Computed values

Hf2MnCo3 in P63/mmc / TM (remark: not the ground state) / average DOS within approximately ±0.4 eV of the Fermi level: 1.045 states/eV per atom / spin polarisation near the Fermi level: -16.03 %
C$_{13}$H$_{16}$Ru in P$\bar{1}$ / HSE06+D3(BJ) (remark: doubtful: the cell isn't fully relaxed) / calculated bandgap: 4.31 eV
TaTi3Si4C8 in R3m, at 2 GPa / HSE06 / calculated bandgap: 0.00 eV
CdCrO$_6$I in P$\bar{3}$1c, ferromagnetic (0001) sheets with alternating magnetization / r2SCAN (remark: doubtful) / calculated minimum direct band gap: 1.478 eV
MnAgS$_2$ in R3m / RPA@PBEsol (remark: doubtful: it includes the strain energy of another functional's geometry) / ΔH$_f$: -0.48 eV/atom
Zn$_4$RbAs$_3$ in P4/mmm / LDA / volume per atom: 20.7 A^3/atom; vs measured: volume 22.52 Å³/atom (200 K, diffraction)
Cu$_7$Ni$_5$ in P3m1, +2.4% biaxial (0001) strain at constant perpendicular cell length / PET-OMat-S (machine-learned potential) / total energy per atom referenced to zero strain: 14.86 meV per atom / average of the two in-plane principal stresses (tension taken as positive): 8.303 GPa
GaInPSb in P222$_1$, +3% biaxial (001) strain at constant perpendicular cell length / r2SCAN / total energy per atom referenced to zero strain: 17.89 meV per atom / average of the two in-plane principal stresses (tension taken as positive): 3.402 GPa
VGaMn$_3$Se$_8$ in R3m, +1% biaxial (0001) strain at constant perpendicular cell length / HSE06 (remark: doubtful) / magnetic moment: 0.54 μB per atom
GeSi$_6$C in Amm2 / MS0 / average DOS within approximately ±0.2 eV of the Fermi level: 0.039 states/eV per atom
AgLaPt2Al2 in P-3m1 / HSE06 / calculated bandgap: 0.00 eV
D03-ordered triiron aluminide, -2% biaxial strain parallel to (111) / SCAN+rVV10 (remark: doubtful) / volume per atom: 11.5 A^3/atom
SnS in P21/m, +3% biaxial strain in the (010) plane / PET-MAD-S 1.6 (machine-learned potential) / total energy per atom referenced to zero strain: 4.770 meV per atom / average of the two in-plane principal stresses (tension taken as positive): 0.898 GPa
ScNdSb in I4/mmm / PBEsol / lattice parameter a: 4.385 Å / unit-cell edge length c: 16.65 Å / density ρ: 6.450 g/cm3 / average nearest-neighbor distance ⟨d$_{NN}$⟩: 3.085 Å
C2H8IN in C2/m, at 3 GPa / r2SCAN+D3(BJ) / lowest zone-centre optic mode frequency (negative when imaginary): 31.16 1/cm
Cu5Zn2Ga in I4/mmm, +1.2% uniaxial strain along [110] / r2SCAN / volume per atom: 12.3 A^3/atom
Li2ScAlO4 in R-3m / PBEsol / electron effective mass: 0.55 m₀
C54 titanium digermanide in Fddd, +2% axial strain in the [100] direction / r2SCAN-L / average DOS within approximately ±0.2 eV of the Fermi level: 0.356 states/eV per atom
Fe2AuNi4 in Imm2 / PBEsol / density ρ: 11.05 g/cm3 / average nearest-neighbor distance ⟨d$_{NN}$⟩: 2.432 Å / lattice parameter a: 2.574 Å / cell length b: 3.522 Å / unit-cell edge length c: 18.02 Å / average nearest-neighbor distance at the 12-coordinate Au site: 2.643 Å
Al$_2$W in P6$_4$22 / PBEsol / average DOS within approximately ±0.2 eV of the Fermi level: 0.737 states/eV per atom
Ga$_5$In$_2$As$_7$ in R3m / r2SCAN (remark: doubtful: the gap is so narrow that the bands may be inverted) / directional harmonic mean hole mass ⟨1/m$_h$*⟩⁻¹: 0.095 m₀
hexagonal zinc telluride in P6$_3$mc / PET-OMAD-S+D3(BJ) (machine-learned potential) / volume per atom: 27.0 A^3/atom; vs measured: volume 27.59 Å³/atom (diffraction)
Al$_3$InAsSb$_3$ in P3m1 / SCAN+rVV10 / volume per atom: 28.9 A^3/atom
Cu2ZnSnS4 in Pm / PBEsol / E − E(Pmn21 ordering): 37.20 meV per atom
Sb$_2$GaP$_2$As in I4mm / PBEsol+D3 (remark: doubtful: it includes the strain energy of another functional's geometry) / ΔH$_f$: 0.04 eV/atom
Hf8Pt in I4/mmm / PBEsol / ΔH$_f$: -0.14 eV/atom
Ni$_2$Co$_2$Fe in R3m, +1.5% biaxial (0001) strain at constant perpendicular cell length / PBEsol+DMFT / calculated bandgap: 0.00 eV
Al3GaN4 in Pm-3m / r2SCAN / density ρ: 5.025 g/cm3 / average nearest-neighbor distance ⟨d$_{NN}$⟩: 2.044 Å / lattice parameter a: 4.088 Å / average nearest-neighbor distance at the 6-coordinate Ga site: 2.044 Å
Cd$_4$Mg$_4$Te$_3$SSe$_4$ in P1 / PBEsol (remark: doubtful: the gap is so narrow that the bands may be crossed or inverted) / calculated minimum direct band gap: 0.149 eV
NbYGe in I4/mmm / LDA (remark: doubtful: it includes the strain energy of another functional's geometry) / ΔH$_f$: -0.69 eV/atom
AgC$_2$N$_3$ (silver(I) dicyanamide) in Cmcm / r2SCAN / electron effective mass: 0.44 m₀
ScLa$_5$P$_6$ in C2/m / r2SCAN / volume per atom: 26.4 A^3/atom